DFT results

formula	space group	system	functional	remark	result	measured
NaCl-type BaSe	-	-0.5% (001) biaxial strain	HSE06@PBE	-	theoretical smallest valence-to-conduction band gap at the same k-point 2.921 eV	unstrained BaSe (NaCl structure, Fm-3m): smallest direct gap = 3.66 eV (2 K, at X)
SiSn	P-6m2	-2.4% biaxial strain in the (0001) plane, other dimensions held	LDA	-	strain energy per atom 16.63 meV atom⁻¹; mean in-plane stress σ∥ (positive = tensile) -4.453 GPa	-
chalcopyrite AgInS2	I-42d	-	PBEsol	-	atomic volume 23.8 Å3/atom	volume = 24.16 Å³/atom (diffraction)
B2 RuAl	Pm-3m	under +4.5% shear between [110] and [001]	PET-OMat-S (machine-learned potential)	without LO-TO splitting	highest phonon wavenumber at q = 0 (without LO–TO splitting) 338 cm-1	-